Calculated properties

zinc aluminate (ZnAl₂O₄) (Cmcm)
functional: r2SCAN meta-GGA
volume: 8.6 Å³ per atom
experimental value: ZnAl2O4 (Fd-3m): volume 9.44 Å³/atom (diffraction)

rutile tin(IV) oxide (P4₂/mnm), +3% (100) biaxial strain
functional: DFT (PBEsol)
volume: 12.4 Å³ per atom
experimental value: unstrained SnO2 (P42/mnm): volume 11.92 Å³/atom (diffraction)

Ta2 V1 W3 (P4/mmm)
functional: HSE06 hybrid DFT
remark: doubtful: it includes the strain energy of another functional's geometry
formation energy: -0.06 eV per atom

BaBi2S6 (P-31m)
functional: HSE06 hybrid DFT
density: 4.611 g/cm³
mean distance to the nearest neighbour: 2.666 Å
lattice constant a: 6.693 Å
lattice constant c: 6.941 Å
mean distance from S to its 2 nearest neighbours: 2.599 Å

Ba2 Nb2 O7 (C2/m)
functional: r2SCAN meta-GGA
volume: 20.4 Å³ per atom

Lu3 S2 Te1 (P3̄m1)
functional: HSE06 hybrid DFT
elastic constant C33: 129.5 GPa
elastic constant C44: 65.86 GPa
Poisson's ratio (Hill average): 0.310
longitudinal speed of sound in a polycrystal: 3.967 km/s
transverse speed of sound in a polycrystal: 2.082 km/s
elastic Debye temperature: 247.7 K

As1 Ba1 H1 Hg1 (P4/nmm), -1.5% (001) biaxial strain
functional: HSE03
theoretical band gap: 0.00 eV

Ni2 V3 (I4/mmm), under uniaxial strain of +1% in the [001] direction
functional: vdW-DF3-opt1
volume: 11.8 Å³ per atom

Cu2 La1 O6 Y1 (R32)
functional: MACE-MPA-0 (machine-learned potential)
volume: 11.5 Å³ per atom

H2 O6 P2 Zr1 (P3̄m1)
functional: HSE06+D3
theoretical band gap: 6.17 eV

Sc2Ru4BCSi2 (Amm2)
functional: WC
density of states within about 0.2 eV of the Fermi level: 0.346 states/eV per atom

Cu1 Fr5 O2 Po1 (P4/mmm), under uniaxial strain of +1.5% in the [110] direction
functional: LC-ωPBE
theoretical smallest direct gap: 6.046 eV

C1 O1 Zr2 (Pmma)
functional: DFT-LDA
volume: 12.0 Å³ per atom

Pt1 S4 Sn1 (Imma)
functional: MGGAC
hole mass (harmonic mean over directions): 0.734 m_e

C1 N2 O2 Y2 (P3̄m1)
functional: DFT (PBEsol)
lowest optical phonon at the zone centre (negative if imaginary): 120.2 cm⁻¹
mean lattice thermal conductivity at 300 K: 9.445 W/(m K)
lattice thermal conductivity across the c axis at 300 K: 10.76 W/(m K)
mean lattice thermal conductivity at 300 K with a single isotope of each element: 9.448 W/(m K)

Al3 Mo1 Ni2 (P4/mmm)
functional: DFT (PBEsol)
formation energy: -0.47 eV per atom

Fe1 Ni1 P1 (P6̄2m), shear strain of +3.6% between the [112̄0] and [0001] directions
functional: MS0
magnetic moment: 0.62 μB per atom

Au1 Ni5 Sn2 (Amm2)
functional: DFT (PBEsol)
phonon-limited resistivity at 300 K: 12.2 μΩ cm

ordered Mg₂Ta₀.₅Nb₀.₅N₃ (C2)
functional: optB88-vdW
volume: 10.6 Å³ per atom

gamma-cuprous iodide
functional: PBEsol+SOC
formation energy: -0.26 eV per atom
experimental value: formation enthalpy -67.8 kJ/mol, or -0.351 eV/atom (298.15 K)

Ga2 Mo1 Ti2 (C2/m)
functional: DFT (PBEsol)
volume: 15.3 Å³ per atom

rutile TiO2 (P42/mnm)
functional: DFT (PBEsol)
remark: doubtful: two programs disagree under PBEsol
static dielectric constant: 641.0
experimental value: static permittivity 100 (rutile, static)

Al4 Cu1 (R3̄m)
functional: EAM (force field)
remark: without LO-TO splitting
highest zone-center phonon: 292 cm⁻¹

Cr1 In1 Li2 O4 (C2/m)
functional: r2SCAN meta-GGA
formation energy: -2.09 eV per atom

Al3 Pd2 Y1 (P6/mmm), same cell size and shape as YCu₂Al₃
functional: HSEsol
density of states within about 0.2 eV of the Fermi level: 0.348 states/eV per atom

H2 K1 O3 P1 S1 (Cm)
functional: MACE-MPA-0 (machine-learned potential)
volume: 15.2 Å³ per atom
experimental value: volume 14.40 Å³/atom (293 K, diffraction)

ordered Cs₀.₅K₀.₅CdP (C2/m)
functional: vdW-DF2
theoretical band gap: 0.27 eV

Cu1 Rb1 S1 (P6₃/mmc)
functional: DFT-LDA
electron effective mass: 0.14 electron masses

monoclinic AlNbO4 (C2/m), -2% biaxial strain in the (001) plane
functional: r2SCAN meta-GGA
theoretical smallest direct gap: 4.285 eV

Al1 Nb1 Ni2 (P6₃/mmc)
functional: DFT (PBEsol)
volume: 13.3 Å³ per atom

L12 TiPd₃
functional: MACE-MPA-0 (machine-learned potential)
volume: 15.1 Å³ per atom
experimental value: volume 13.94 Å³/atom (diffraction)

Cd1 Cl6 Cs1 Tl1 (P312)
functional: rev-vdW-DF2
shear modulus (Hill average): 5.09 GPa
Young's modulus (Hill average): 13.70 GPa
elastic constant C11: 30.62 GPa
elastic constant C12: 18.11 GPa
elastic constant C13: 11.71 GPa